Calculated properties

Au2GeSe3 (Imm2); r²SCAN; lowest optical phonon at the zone centre (negative if imaginary) -45.22 cm⁻¹
CdPtAgAu5 (Immm); HSE06; calculated band gap 0.0 eV
Ca4SeS5 (Cm); PET-OMAD-S (machine-learned potential); bulk modulus 49 GPa
PbCd3Se3Te (Pmm2), -1.5% biaxial strain in the (010) plane; PBEsol; calculated smallest direct gap 1.587 eV
Mg5ZnO6 (P-6m2), at 8 GPa; PBEsol; volume 11 Å³/atom
SrCd2PtPb (I4mm); PBEsol; lowest optical phonon at the zone centre (negative if imaginary) 49.23 cm⁻¹
Zr4CN2 (I4/mmm); HSE06; energy of formation -1.4 eV/atom
MgCd4S2Se3 (R3m); LDA; calculated band gap 0.6 eV
NiAs-type barium oxide, -2% biaxial strain in the (10-10) plane; PBEsol; volume 19 Å³/atom
chromium diselenide (CrSe2) (Pa-3); r²SCAN; lowest optical phonon at the zone centre (negative if imaginary) 93.85 cm⁻¹
wurtzite aluminum arsenide, +2.4% uniaxial strain along [0001]; PET-MAD-S 1.6 (machine-learned potential); energy relative to the unstrained cell 5.364 meV/atom; uniaxial stress, positive in tension 3.160 GPa
Ca2SeH2 (I4/mmm); PET-OMAD-S (machine-learned potential) (remark: without LO-TO splitting); top optical phonon 1009 cm-1
BaSrPI (R3m); r²SCAN; volume 38 Å³/atom
CrTiSiC3 (P3m1); r²SCAN; density 3.932 g/cm³; mean distance to the nearest neighbour 1.928 Å; lattice constant a 3.166 Å; lattice constant c 7.975 Å; mean distance from the Cr site to its 4 nearest neighbours 1.944 Å
Cs2Rb3KAt6 (Cm); PBEsol; calculated band gap 3.0 eV
WC-type molybdenum mononitride, +3.6% shear strain between [11-20] and [0001]; PBEsol; lowest optical phonon at the zone centre (negative if imaginary) 457.5 cm⁻¹
Sn2GeS3 (Cm); BLYP (remark: doubtful: it relaxed to a cell whose proportions differ from the given one's by over 8%); calculated band gap 0.7 eV
CaHg2 (Imma); PET-OMat-S (machine-learned potential) (remark: without LO-TO splitting); top optical phonon 175 cm-1
Cu2Tl2Se3S (C2), at 4 GPa; PBEsol (remark: without LO-TO splitting); top optical phonon 335 cm-1
Zn4CuSi (P4/mmm); HSE06; volume 17 Å³/atom
V6Ga2C (Immm); r²SCAN; density of states within about 0.2 eV of the Fermi level 0.620 states/eV per atom
LuSH (P-6m2); PBEsol; calculated smallest direct gap 1.769 eV
MgCdHgSe3 (P-4m2); optB88-vdW; calculated smallest direct gap 0.468 eV
Sn4SSe2Te (P2/m); PBEsol; bulk modulus 54 GPa
YbHgSn (P6_3mc), +2% biaxial strain in the (0001) plane; r2SCAN+SOC (remark: doubtful); density of states within about 0.2 eV of the Fermi level 3.479 states/eV per atom
SrCa2PbSe4 (P2/m); r²SCAN; mean electron mass 0.32 m_e
NbRuPd (P63/mmc); WC; density of states within about 0.2 eV of the Fermi level 0.705 states/eV per atom
tin(II) telluride (SnTe) (R-3m); LDA; volume 31 Å³/atom; vs experiment: SnTe (Fm-3m): volume 31.11 Å³/atom (diffraction)
AgFeO2 (I-42d); PBEsol+SOC; largest spin moment on one atom 3.506 μB; largest orbital moment on one atom, in size 0.019 μB
AgHfNbO5 (C2/c); HSE06; calculated band gap 3.8 eV
ZrPt2S2Te4 (P3m1), at 1.5 GPa; HSE06; density of states within about 0.2 eV of the Fermi level 0.235 states/eV per atom
Ta3Pb (Cmcm); HSE06; energy of formation 0.2 eV/atom